First-principles data

compound  space group  system  theory  remark  result  experiment
monoclinic CaPbHfTiO6  #6  P = 6 GPa  WC  doubtful: the cells may differ in a second way, such as a distortion that only some of them made, so their differences needn't come from the stated change  calculated smallest direct gap 2.725 eV  -
tetragonal bilayer strontium ruthenate  -  +2% strain applied along the [100] axis  MACE-MPA-0 (machine-learned potential)  -  strain energy Es 1.869 meV/atom; uniaxial tensile stress (negative in compression) 2.213 GPa  -
CsCl-type LiPb  -  -  GGA-PBE  -  DOS within ~0.2 eV of EF 0.341 states/eV per atom; avg. Fermi velocity vF 14.00 10⁵ m/s  -
monoclinic GaAlO3  #8  -3% (010) biaxial strain  LDA  doubtful  mh* (harmonic average over directions) 0.996 m₀  -
rhombohedral LaYSc2O6  #155  -  GGA-PBE  -  volumetric mass density 5.218 g/cm³; average nearest-neighbor distance 2.136 Å; cell parameter a 5.733 Å; c 13.88 Å; mean distance between the scandium site and the 6 closest atoms 2.106 Å  -
tetragonal NaGdGa6  #123  -1.5% (110) biaxial strain  GGA-PBE  -  strain along the (110) plane normal 1.120 %  -
In5Au2Sb7  R3m  -  GGA-PBEsol  -  DOS within ~0.4 eV of EF 0.303 states/eV per atom  -
orthorhombic BaSrZr2O6  #38  +2.4% strain applied along the [001] axis  GGA-PBEsol  -  calculated smallest direct gap 3.431 eV  -
trigonal Pb3S2Se  #164  -1% (0001) biaxial strain  WC  -  volume 26.8 Å³/atom  -
monoclinic Ag2In  #8  -2.4% (001) biaxial strain  LDA  -  DOS within ~0.2 eV of EF 0.260 states/eV per atom; strain energy Es 8.881 meV/atom; average in-plane normal stress (+ tensile, − compressive) -3.387 GPa  -
monoclinic Cr3Se4  -  -2% strain applied along the [010] axis  LDA  -  volume 17.9 Å³/atom  -
tetragonal WMo5  #123  -0.8% strain applied along the [001] axis  LDA  -  volume 15.2 Å³/atom  -
trigonal Ga4Te2SeS  #156  -  r²SCAN+D3(BJ)-ATM+SOC  -  formation energy from the elements -0.53 eV atom⁻¹  -
trigonal Al6N5P  #156  -  GGA-PBEsol  -  volume 11.7 Å³/atom  -
orthorhombic ordered In0.5Al0.5N  #31  -3% (001) biaxial strain  r²SCAN  -  calculated energy gap 1.37 eV  In0.5Al0.5N (alloy, wurtzite, P63mc): optical gap 2.56 eV (film, sputtered on sapphire, degenerate n-type 10^20-10^21 cm-3, Burstein-Moss shifted)
In2PSb  R3m  -  GGA-PBE  -  formation energy from the elements -0.12 eV atom⁻¹  -
BaCaW2O8  I-4  -  GGA-PBEsol  -  cell parameter a 5.445 Å; c 11.91 Å; volumetric mass density 6.330 g/cm³; average nearest-neighbor distance 1.918 Å; maximum first-shell bond length around tungsten 1.789 Å  -
monoclinic ordered W0.8Mo0.2N  #8  -1% strain applied along the [100] axis  GGA-PBE  -  calculated energy gap 0.00 eV  -
rock-salt YAs  Fm-3m  -  r²SCAN  -  Poisson's ratio from the Hill-averaged bulk and shear moduli 0.214; longitudinal wave speed cL in a polycrystal 5.355 km s⁻¹; shear sound speed (polycrystalline) 3.228 km s⁻¹; θD from elastic constants 364.9 K  -
trigonal Ga4TeSeS2  #156  -0.8% (0001) biaxial strain  PBE+D3(BJ)  -  strain energy Es 1.233 meV/atom; average in-plane normal stress (+ tensile, − compressive) -0.916 GPa  -
monoclinic Hf2P3I3  #6  (001) biaxial strain, ε∥ = +2%, ε⊥ = 0  PBE+D3(BJ)  -  average nearest-neighbor distance 2.553 Å; distance from phosphorus to the closest atom in its first coordination shell 2.208 Å; maximum first-shell bond length around phosphorus 2.216 Å  -
orthorhombic La2YAl3O9  #65  +2.4% (001) biaxial strain  GGA-PBEsol  -  electron effective mass 0.49 m₀  -
InGaN2  Cm  +0.5% uniaxial strain along [010]  PET-OMat-S (machine-learned potential)  -  volume 13.8 Å³/atom  -
cubic cesium lead tribromide  #221  -  RPBE  -  GH 7.34 GPa; aggregate Young's modulus Y (VRH) 19.02 GPa; single-crystal elastic constant C11 33.96 GPa; single-crystal elastic constant C12 6.36 GPa; single-crystal elastic constant C44 4.67 GPa  C44 2.45 GPa (at 420 K, by inelastic neutron scattering, on a single crystal); CsPbBr3 (Pnma): Young's modulus 15.8 GPa
tetragonal Ba2RuNbO6  #123  (110) biaxial strain, ε∥ = +3%, ε⊥ = 0  GGA-PBEsol  -  calculated energy gap 0.00 eV  -
ZrSnS4  -  sheet  GGA-PBEsol  -  ionization potential (IP) 6.52 eV  -
monoclinic ordered Sn0.1Ge0.9  #8  -  PET-OMAD-S (machine-learned potential)  -  incompressibility 59 GPa  -
cubic MnCoAlSi  #216  -  PET-OMat-S (machine-learned potential)  -  incompressibility 201 GPa  -
monoclinic BiSbS3  #12  -  PBE+D3(BJ)  -  formation energy from the elements -0.40 eV atom⁻¹  -
rhombohedral ordered In0.5Ga0.5Te  #166  -  r²SCAN+rVV10  -  volume 27.3 Å³/atom  -
rhombohedral ordered Si0.5Ge0.5  #166  +1% (10-10) biaxial strain  PET-OMat-S (machine-learned potential)  -  lowest q = 0 optical phonon frequency ν_opt (minus sign if imaginary) 83.19 cm-1  -
trigonal ordered Hg0.5Zn0.5S  #156  +1.5% strain applied along the [11-20] axis  GGA-PBEsol  -  strain energy Es 0.851 meV/atom; uniaxial tensile stress (negative in compression) 0.860 GPa  -